We ran DFT-PBEsol on MgZn₆Se₇ (space group No. 160) and found that its elastic constant C13 is 37.63 GPa, its elastic constant C33 is 112.0 GPa, its elastic constant C44 is 21.05 GPa, its Poisson's ratio (Hill average) is 0.319, its longitudinal speed of sound in a polycrystal is 4.370 km/s and its transverse speed of sound in a polycrystal is 2.255 km/s.
When MgZn2O3 (space group P-3m1) is calculated with r2SCAN+rVV10, the calculated band gap is 2.59 eV. When MgZn2O3 (alloy, P63mc) is measured, the band gap is 3.99 eV (film, optical transmission).